Calculated properties

PET-OMat-S (machine-learned potential) gives α-GeTe in R3m (biaxial ε<sub>∥</sub> = +1.5%, (0001) plane) a mean atomic volume of 29 Å3/atom. In the lab, unstrained GeTe (Fm-3m) shows a volume of 26.81 Å³/atom (diffraction).

PET-OMat-S+D3(BJ) (machine-learned potential) gives C<sub>2</sub>SiZr in P6<sub>3</sub>mc a B<sub>0</sub> of 159 GPa.

r²SCAN gives Ni<sub>2</sub>PdSi<sub>4</sub>Ti in Pm (sheared by +5.4% between the [001] and [010] axes) a density of electronic states g(E) within roughly 0.2 eV on either side of the Fermi level of 0.515 states/eV per atom.

MACE-MPA-0 (machine-learned potential) predicts that BaN<sub>3</sub>Sn in Pm-3m has a B<sub>0</sub> of 105 GPa.

PET-MAD-S 1.6 (machine-learned potential) predicts that CGeSi<sub>10</sub> in Cm (sheared by +2.25% between the [010] and [001] axes) has a lowest ω<sub>opt</sub>(Γ) (< 0 if imaginary) of 115.4 cm^-1.

PET-MAD-S 1.6 (machine-learned potential) gives Hf3N2O3 in Cmcm (-2.25% uniaxial strain along [100]) an E<sub>strain</sub> of 5.075 meV per atom and a uniaxial stress σ (positive in tension) of -5.018 GPa.

PBE gives FeGeTm in Pmc2<sub>1</sub> a mean atomic volume of 18 Å3/atom.

r²SCAN gives ordered Sc<sub>0.125</sub>Ga<sub>0.5</sub>Al<sub>0.375</sub>N in Pm (-2% [100] uniaxial strain) a longest Sc–neighbour distance in the first coordination sphere of 2.116 Å and a mean strain normal to the load axis of 0.535 %.

r²SCAN gives Ni<sub>3</sub>PdSi<sub>4</sub> in Pm (biaxial ε<sub>∥</sub> = -0.75%, (001) plane) a density of electronic states g(E) within roughly 0.2 eV on either side of the Fermi level of 0.249 states/eV per atom.

PET-OMat-S (machine-learned potential) predicts that ClFe<sub>2</sub>P in P-4m2 has a formation energy per atom of 0.1 eV per atom.

r²SCAN predicts that GeO<sub>7</sub>SiY<sub>2</sub> in Cm (-1% [010] uniaxial strain) (remark: doubtful) has a directionally averaged hole effective mass (harmonic mean) of 2.703 m_0.

PBE predicts that Mo3TlN in #221 has a density of electronic states g(E) within roughly 0.2 eV on either side of the Fermi level of 0.622 states/eV per atom, a modulus of rigidity (Hill average) of 118.5 GPa, an E<sub>Hill</sub> of 303.3 GPa, a second-order elastic constant C<sub>11</sub> of 442.7 GPa, a second-order elastic constant C<sub>12</sub> of 121.9 GPa and a second-order elastic constant C<sub>44</sub> of 96.67 GPa.

PET-OMAD-S (machine-learned potential) gives GePb in P6<sub>3</sub>mc (biaxial ε<sub>∥</sub> = +1.5%, (11-20) plane) a mean atomic volume of 32 Å3/atom.

LDA gives ordered Ge<sub>1.5</sub>Si<sub>1.5</sub>N<sub>4</sub> in P-6 a mean atomic volume of 11 Å3/atom.

LDA gives NiSbTb in F-43m a formation energy per atom of -0.9 eV per atom.

HSE06@PBE gives w-BN in P63mc (+1.6% biaxial strain in the (10-10) plane) a calculated band gap E<sub>g</sub> of 6.5 eV. As measured, unstrained BN (phase not stated) has a band gap of 5.9 eV (298 K).